Simulation summary

## LaTaO<sub>4</sub> in I4<sub>1</sub>/a
GW (G0W0 from r2SCAN) results
calculated smallest direct gap: 6.982 eV

## BaN<sub>3</sub>Cl in P2<sub>1</sub>/m
LAK results
calculated band gap: 4.52 eV

## Zn3In2Se6 in R3
PET-OMat-S+D3(BJ) (machine-learned potential) results
elastic constant C44: 17.20 GPa
Poisson's ratio (Hill average): 0.283
longitudinal speed of sound in a polycrystal: 3.636 km/s
transverse speed of sound in a polycrystal: 2.000 km/s
elastic Debye temperature: 226.2 K

## La<sub>2</sub>Ag<sub>3</sub>AuSi<sub>4</sub> in C222
DFT-r2SCAN results
volume: 19.7 Å³/atom

## RbLi2YCl6 in R-3, at 6 GPa
DFT-PBEsol results
remark: without LO-TO splitting
top optical phonon: 381 cm-1

## MgAl<sub>2</sub>O<sub>4</sub> spinel in Fd-3m
DFT-HSE06 results
calculated band gap: 7.18 eV

## InSbTeSSe in Pm
PET-OMat-S+D3(BJ) (machine-learned potential) results
energy of formation: -0.19 eV/atom

## CdZn<sub>2</sub>S<sub>2</sub>Se in I-4m2
DFT (LDA) results
calculated band gap: 1.06 eV

## MgHfSiO5 in Cc, at 12 GPa
PET-OMAD-S (machine-learned potential) results
volume: 11.0 Å³/atom

## Cd<sub>8</sub>S<sub>6</sub>SeTe in R3m, -1% axial strain in the [0001] direction
DFT (LDA) results
calculated band gap: 0.00 eV

## PtCo<sub>4</sub>Pd in P2/m
DFT (LDA) results
density of states within about 0.2 eV of the Fermi level: 0.910 states/eV per atom
spin polarisation near the Fermi level: -58.56 %
largest spin moment on one atom: 1.751 μB

## RaSrBr<sub>4</sub> in R-3m, (0001) biaxial strain, ε = +1%
DFT-PBEsol results
static permittivity: 8.8

## VSn<sub>2</sub>S<sub>3</sub>Se<sub>3</sub> in R3
rVV10 results
density of states within about 0.2 eV of the Fermi level: 0.310 states/eV per atom

## zinc-blende HgTe, (001) biaxial strain, ε = -1.2%
DFT-r2SCAN results
remark: without LO-TO splitting
top optical phonon: 105 cm-1
experiment: HgTe (zinc blende, F-43m): highest zone-centre phonon 116 cm⁻¹ (film, 1.5 K, resonant Raman scattering)

## YAgGe<sub>2</sub>S<sub>4</sub> in P2/m
WC results
hole mass (harmonic mean over directions): 0.255 m_e

## WSn<sub>2</sub>SSe<sub>5</sub> in P3m1
rVV10 results
volume: 24.6 Å³/atom